{"compound": "GaInN2", "space_group": "P-4m2, #115", "system": "under 15 GPa pressure", "method": "PET-OMat-S (machine-learned potential)", "volume [Å³ per atom]": 12.6}
{"compound": "Ga2NSb", "space_group": "Pmc2_1, #26", "system": "under 6 GPa pressure", "method": "LDA", "volume [Å³ per atom]": 17.3}
{"compound": "Nb2Zr", "space_group": "Fmmm, #69", "method": "r2SCAN", "volume [Å³ per atom]": 19.7}
{"compound": "GaHgSbTe", "space_group": "R3m, #160", "method": "r2SCAN", "volume [Å³ per atom]": 31.9}
{"compound": "SnSi2O6", "space_group": "Ima2, #46", "method": "HSE06", "volume [Å³ per atom]": 15.7}
{"compound": "In2Te", "space_group": "C2/m, #12", "system": "biaxial ε∥ = -4.5%, (001) plane", "method": "r2SCAN", "volume [Å³ per atom]": 30.9}
{"compound": "Rb2HOBr", "space_group": "P2_1/m, #11", "system": "uniaxial strain ∥ [001]: -1%", "method": "PBEsol", "volume [Å³ per atom]": 25.5}
{"compound": "Cd3Ca2Se4Te", "space_group": "Cm, #8", "system": "uniaxial strain ∥ [100]: +2.25%", "method": "PBEsol", "volume [Å³ per atom]": 24.9}
{"compound": "Mo2NbSi6", "space_group": "C222, #21", "method": "PBEsol", "volume [Å³ per atom]": 13.6}
{"compound": "Li2PtCa", "space_group": "P4/mmm, #123", "method": "r²SCAN+SOC", "volume [Å³ per atom]": 19.4}
{"compound": "PbSe2", "space_group": "I4/mcm, #140", "method": "MACE-MPA-0 (machine-learned potential)", "volume [Å³ per atom]": 27.4}
{"compound": "Cd2SnK2Te4", "space_group": "C2/m, #12", "method": "PBEsol", "volume [Å³ per atom]": 33.8}
{"compound": "AlZn2", "space_group": "Fm-3m, #225", "method": "PBEsol", "volume [Å³ per atom]": 17.5}
{"compound": "KCs2I3", "space_group": "P-3m1, #164", "method": "PET-MAD-S 1.6 (machine-learned potential)", "volume [Å³ per atom]": 53.4}
{"compound": "AlLaLi2O4", "space_group": "I-42m, #121", "system": "biaxial ε∥ = +0.8%, (110) plane", "method": "LDA", "volume [Å³ per atom]": 10.9}
{"compound": "WSnO4", "space_group": "Pnna", "method": "r2SCAN", "volume [Å³ per atom]": 13.8, "experimental value": "volume = 13.65 Å³/atom (diffraction)"}
{"compound": "InNiPdZn", "space_group": "F-43m, #216", "method": "r2SCAN", "volume [Å³ per atom]": 14.7}
{"compound": "P2Te3", "space_group": "C2/m, #12", "method": "HSE06+D3(BJ)", "volume [Å³ per atom]": 24.7}
{"compound": "3R-MoSe2", "space_group": "R3m", "system": "+1.5% uniaxial strain along [1-100]", "method": "r²SCAN+D3(BJ)", "volume [Å³ per atom]": 20.6}
{"compound": "Al3MoZr4", "space_group": "I4/mmm, #139", "method": "OFR2", "volume [Å³ per atom]": 18.8}
{"compound": "Zn2La2PSbO2", "space_group": "P4mm, #99", "system": "uniaxial strain ∥ [100]: -1.5%", "method": "PBEsol", "volume [Å³ per atom]": 18.9}
{"compound": "MnIrTe4", "space_group": "P2/m, #10", "method": "rVV10", "volume [Å³ per atom]": 26.4}
{"compound": "NiK2Sr2O2Te2", "space_group": "I4/mmm, #139", "method": "PBEsol", "remark": "not the ground state", "volume [Å³ per atom]": 22.5}
{"compound": "GeSi2", "space_group": "P3m1", "system": "-2.4% uniaxial strain along [0001]", "method": "MS1", "volume [Å³ per atom]": 20.6}